Experiment gives Sb2S3 (Pnma) a bulk modulus of 27.2 GPa (300 K, synchrotron powder XRD). Calculations on stibnite diantimony trisulfide [Pnma] with LDA, Reuss's bound, as under hydrostatic pressure yield a bulk elastic modulus of 35 GPa.
Experimentally, Be4B (P4/nmm) has a bulk modulus of 132 GPa (ceramic, contains BeO and BeB2 impurities and some porosity). Calculations on tetragonal tetraberyllium boride [P4/nmm] with revTPSS yield a bulk elastic modulus of 140 GPa.
In the lab, AgBr (Fm-3m) shows a bulk modulus of 40.5 GPa. With r2SCAN+rVV10, we obtain for rock-salt silver monobromide [Fm3̄m] a bulk elastic modulus of 50 GPa.
With B3LYP, we obtain for Na3Li(SO4)2·6H2O [R3c] a bulk elastic modulus of 30 GPa.
Experimentally, As (R-3m) has a bulk modulus of 63.1 GPa (298 K). Calculations on gray As [R-3m] with OFR2, Reuss's bound, as under hydrostatic pressure yield a bulk elastic modulus of 42 GPa.
In experiments on AgCl (Fm-3m), the bulk modulus is 44.03 GPa. Calculations on rock-salt AgCl [Fm-3m] with optB86b-vdW yield a bulk elastic modulus of 51 GPa.
Measurements on CaF2 (Fm-3m) find a bulk modulus of 86 GPa (fluorite, equation of state). With RPBE, we obtain for fluorite calcium difluoride a bulk elastic modulus of 66 GPa.
Experiment gives SnTe (Fm-3m) a bulk modulus of 43.3 GPa (cubic, single crystal, 250 K, from single-crystal elastic constants). Calculations on rock-salt SnTe [Fm-3m] with rVV10 yield a bulk elastic modulus of 41 GPa.
As measured, CaB6 (Pm-3m) has a bulk modulus of 170 GPa (powder, synchrotron XRD in a diamond anvil cell at room temperature). Calculations on cubic calcium boride [Pm3̄m] with DFT (LDA) yield a bulk elastic modulus of 159 GPa.
Measurements on MgF2 (P42/mnm) find a bulk modulus of 99.1 GPa. With vdW-DF-cx, we obtain for rutile magnesium difluoride a bulk elastic modulus of 93 GPa.
Experimentally, Pd (Fm-3m) has a bulk modulus of 193.06 GPa (cubic, 298 K). With PBEsol, Reuss's bound at 300 K, on the crystal relaxed again in that, we obtain for palladium a bulk elastic modulus of 193 GPa.
Calculations on infinite-layer NiLaO₂ with PBE0 yield a bulk elastic modulus of 157 GPa.
When CaCO3 (R-3c) is measured, the bulk modulus is 67 GPa (powder, synchrotron X-ray diffraction to 1.75 GPa). With AFQMC, under hydrostatic pressure, we obtain for calcite (calcium carbonate) (structure relaxed at the r²SCAN level) (remark: in a supercell of 10 atoms, carried to the infinite crystal by the RPA) a bulk elastic modulus of 74 GPa.
In experiments on GeO2 (P42/mnm), the bulk modulus is 250 GPa (rutile type). With revTPSS, we obtain for rutile germanium(IV) oxide a bulk elastic modulus of 235 GPa.
In experiments on MgTi2O5 (Cmcm), the bulk modulus is 158 GPa (karrooite (pseudobrookite type), disordered cations, K' fixed at 4, high-pressure X-ray diffraction). Calculations on pseudobrookite-type magnesium dititanate with optB88-vdW yield a bulk elastic modulus of 167 GPa.
Measurements on Mg3Bi2 (P-3m1) find a bulk modulus of 37 GPa (trigonal CaAl2Si2-type, 300 K, equation of state fit to powder XRD). With DFT (r2SCAN), we obtain for α-trimagnesium dibismuthide [P3̄m1] a bulk elastic modulus of 41 GPa.
As measured, KTaO3 (Pm-3m) has a bulk modulus of 230 GPa. Calculations on KTaO3 [Pm-3m] with r2SCAN+D4 yield a bulk elastic modulus of 211 GPa.
When HfC (Fm-3m) is measured, the bulk modulus is 242 GPa (B1 NaCl, 298 K). With revPBE, we obtain for rock-salt hafnium(IV) carbide [Fm3̄m] a bulk elastic modulus of 227 GPa.
With DFT (r2SCAN), we obtain for layered perovskite SRO214 [I4/mmm] a bulk elastic modulus of 147 GPa.
When BaCrO4 (Pnma) is measured, the bulk modulus is 53.3 GPa (powder, synchrotron X-ray diffraction in a diamond-anvil cell with helium). With r2SCAN0, we obtain for barite-type barium chromate(VI) a bulk elastic modulus of 56 GPa.
Calculations on tetragonal Mn₂BaP₂ [I4/mmm] with vdW-DF3-opt2 yield a bulk elastic modulus of 93 GPa.
Calculations on hexagonal Cs₂W₃O₁₂Te [P6₃] with vdW-DF3-opt2, Reuss's bound, as under hydrostatic pressure yield a bulk elastic modulus of 50 GPa.
Experiment gives CuH (P63mc) a bulk modulus of 72.5 GPa (298 K, DAC XRD compression). Calculations on hexagonal cuprous hydride [P6₃mc] with HSEsol yield a bulk elastic modulus of 117 GPa.
Measurements on Ga4Bi2O9 (Pbam) find a bulk modulus of 102 GPa (synchrotron powder XRD in diamond anvil cell). With DFT (LDA), we obtain for orthorhombic Ga₄Bi₂O₉ [Pbam] a bulk elastic modulus of 104 GPa.
When CsCl (Pm-3m) is measured, the bulk modulus is 18.2 GPa (295 K, average of room-temperature measurements in Landolt-Börnstein). Calculations on α-caesium chloride with vdW-DF-cx yield a bulk elastic modulus of 18 GPa.
Experimentally, Al2Ca3Si3O12 (Ia-3d) has a bulk modulus of 169.1 GPa (grossular). Calculations on cubic Al₂Ca₃Si₃O₁₂ [Ia3̄d] with LAK yield a bulk elastic modulus of 174 GPa.
Measurements on Nb (Im-3m) find a bulk modulus of 168 GPa (bcc). With revTPSS, we obtain for columbium a bulk elastic modulus of 182 GPa.
Measurements on GdFeO3 (Pnma) find a bulk modulus of 182.9 GPa (orthorhombic perovskite, single crystal, high-pressure single-crystal X-ray diffraction). Calculations on orthorhombic gadolinium ferrite [Pnma] with LDA, under hydrostatic pressure yield a bulk elastic modulus of 236 GPa.
Experimentally, NaNO2 (Imm2) has a bulk modulus of 21.9 GPa (single crystal, diamond-anvil single-crystal XRD). With PBE+D3, we obtain for ferroelectric sodium nitrite a bulk elastic modulus of 28 GPa.
When NiAl (Pm-3m) is measured, the bulk modulus is 166 GPa. With hybrid DFT (HSE06), we obtain for beta-nickel monoaluminide a bulk elastic modulus of 172 GPa.
In experiments on WC (P-6m2), the bulk modulus is 384 GPa (WC-type (Bh), given as compressive modulus). Calculations on hexagonal tungsten monocarbide [P6̄m2] with vdW-DF3-opt2 yield a bulk elastic modulus of 397 GPa.
Calculations on A15 trichromium silicide with rev-vdW-DF2 yield a bulk elastic modulus of 255 GPa.